Calculated properties

Q: What does AMSET without the carriers' screening of phonons (r2SCAN's bands fitted to HSE06's, with spin-orbit coupling) give for Sr6GeN2Se (Pmn21) (temperature: 600, bands: hse06, carriers: holes, doping: 19)?
A: The mobility of holes at 600 K by AMSET is 7 cm²/(V s), the mobility of holes at 600 K by AMSET along the second-best axis is 7 cm²/(V s), the share of polar phonons in the pure crystal's scattering of holes at 600 K is 98 %, the rate at which polar phonons scatter holes in the pure crystal at 600 K is 305.0 per ps, the mobility with 10¹⁹ holes per cm³ at 600 K by AMSET is 6 cm²/(V s) and the conductivity with 10¹⁹ holes per cm³ at 600 K by AMSET is 10 S/cm.

Q: What does G0W0 from r2SCAN give for antifluorite Li2S (Fm-3m)?
A: The theoretical least direct gap by G0W0 with spin-orbit coupling is 6.45 eV and the theoretical excess of the least direct gap over the band gap by G0W0 with spin-orbit coupling is 0.93 eV.

Experimentally, TaMn2 (P63/mmc) has a volume of 13.26 Å³/atom (diffraction).
Task: estimate the DFT (r2SCAN) result for TaMn2 (Fd-3m).
Answer: volume 13.8 Å³ per atom

Q: What does PBE0 give for HfZr7O16 (I-4m2)?
A: The band gap by PBE0 is 6.52 eV.